First-principles data

| Compound | Space group | Case | Functional | Result | lab value |
|---|---|---|---|---|---|
| orthorhombic Bi2Se2Te(010) surface | Immm | 8.7 Å film | r2SCAN | calculated band gap 0.49 eV | bulk Bi2Se2Te (alloy, R-3m): band gap 0.25 eV (ARPES at 10-80 K) |
| trigonal F6KMnV | P312 | - | SevenNet-0 (machine-learned potential) | lowest optical phonon at the zone centre (negative if imaginary) 88.87 cm⁻¹ | - |